DFT results

Q: What does r2SCAN meta-GGA give for strontium iron tantalum oxide (Sr2FeTaO6) (Fm-3m) (remark: doubtful: two programs disagree under PBEsol)?
A: The Debye characteristic temperature from elastic data is 544.8 K.

Task: estimate the r2SCAN meta-GGA result for Ga2STe2 (Imm2).
Answer: formation energy -0.5 eV/atom

Q: What does HSE06 hybrid DFT give for ordered Mg2Cd0.5Hg0.5BeSe4 (Pm)?
A: The calculated E_g (direct) is 2.066 eV.

Task: estimate the MS1 result for C7H13Cl2N (P212121) (at 1 GPa).
Answer: calculated E_g (direct) 5.717 eV

Task: estimate the r2SCAN meta-GGA result for ordered ScAsSe1.5Te1.5 (Pm) (at 4 GPa).
Answer: unit-cell edge length a 6.810 angstrom, unit-cell parameter b 3.890 angstrom, c-axis length 9.591 angstrom, ρ 5.859 g/cm3, mean nearest-neighbour distance 2.659 angstrom and mean bond length between the As site and its 6 nearest neighbours 2.814 angstrom

Q: What does GGA-PBEsol give for the Pt-Ni compound PtNi4 (Immm)?
A: The calculated band-gap energy is 0.0 eV.

Task: estimate the GW (G₀W₀@r2SCAN) result for Cd4HfSiO8 (P2/m).
Answer: calculated band-gap energy 2.5 eV

Task: estimate the r2SCAN meta-GGA result for CuAgSbO3 (Pc) (on the lattice of CuAgBiO3).
Answer: hole effective mass (harmonic mean over directions) 2.044 m_e, isotropic shear modulus μ (Hill approximation) 18.24 GPa, Hill Young's modulus E_H 47.85 GPa, Poisson's ratio ν_H in the Hill approximation 0.312 and v_L (polycrystal) 3.157 km/s

Task: estimate the GGA-PBEsol result for Mo2IrCo2Pt3 (Pmm2).
Answer: magnetic moment 0.4 μB per atom

Q: What does r2SCAN meta-GGA give for ZnMg2Se2Te (I-4m2)?
A: The calculated E_g (direct) is 2.233 eV.

Q: What does PET-OMat-S (machine-learned potential) give for CGeSi3 (Imm2)?
A: The average volume per atom is 16 A^3/atom.

Q: What does GGA-PBEsol give for Fe6NO (R-3)?
A: The magnetic moment is 1.5 μB per atom.

Task: estimate the SevenNet-0 (machine-learned potential) result for rutile-type PdF2 (P42/mnm).
Answer: lowest optical-branch frequency at the BZ center (negative for an imaginary mode) 42.10 1/cm

Q: What does GGA-PBEsol give for Ru3Ti3GeSi2 (P-62m) (remark: without LO-TO splitting)?
A: The highest-frequency Γ mode without LO–TO splitting is 419 1/cm.

Q: What does DFT-LDA give for Li7Ni3 (C2/m)?
A: The DOS within ~0.2 eV of E_F is 0.547 states/eV per atom.

Task: estimate the r2SCAN meta-GGA result for zirconium titanium iron arsenide (Zr2Ti2Fe2As3) (P1).
Answer: ρ 7.381 g/cm3, mean nearest-neighbour distance 2.526 angstrom, unit-cell edge length a 6.794 angstrom, unit-cell parameter b 7.189 angstrom and c-axis length 7.490 angstrom

Task: estimate the r2SCAN meta-GGA result for barium copper oxide (BaCu2O2) (I41/amd) ((001) in-plane biaxial strain of +1%).
Answer: unit-cell edge length a 5.783 angstrom, ρ 5.902 g/cm3, mean nearest-neighbour distance 1.989 angstrom, longest Ba–neighbour distance in the first coordination sphere 2.894 angstrom and out-of-plane strain ε_⊥ for the (001) orientation -0.825 %
In experiments on unstrained BaCu2O2 (I41/amd), a = 5.722, c = 10.064 Å (diffraction).

Task: estimate the r2SCAN meta-GGA result for LiAg2Cl3 (Cmmm).
Answer: ρ 4.478 g/cm3, mean nearest-neighbour distance 2.660 angstrom, unit-cell edge length a 5.457 angstrom, unit-cell parameter b 16.40 angstrom and c-axis length 5.453 angstrom

Q: What does PET-OMat-S (machine-learned potential) give for the Zr-W compound Zr3W (Immm)?
A: The incompressibility is 100 GPa.

Q: What does GGA-PBEsol give for ordered In0.5Al0.5As (P3m1)?
A: The formation energy is -0.3 eV/atom.

Q: What does PET-MAD-S 1.6 (machine-learned potential) give for scandium indium nitride (Sc4In3N7) (I4/mmm) ((001) in-plane biaxial strain of -1%)?
A: The energy difference ΔE with respect to the unstrained lattice is 2.696 meV/atom and the average in-plane stress (σ_xx + σ_yy)/2 (tensile > 0) is -3.735 GPa.

Task: estimate the r2SCAN meta-GGA result for potassium bismuth ruthenium oxide (K2BiRuO6) (Fm-3m).
Answer: ρ 5.493 g/cm3, mean nearest-neighbour distance 2.144 angstrom, unit-cell edge length a 8.366 angstrom and mean bond length between the Bi site and its 6 nearest neighbours 2.296 angstrom

Q: What does PET-OMAD-S (machine-learned potential) give for AlIn2NSb2 (F222)?
A: The lowest optical-branch frequency at the BZ center (negative for an imaginary mode) is -43.51 1/cm.

Task: estimate the GGA-PBEsol result for the Fe-Ni compound FeNi3 (I4/mmm).
Answer: average volume per atom 11 A^3/atom
Experimentally, FeNi3 (Pm-3m) has a volume of 11.14 Å³/atom (diffraction).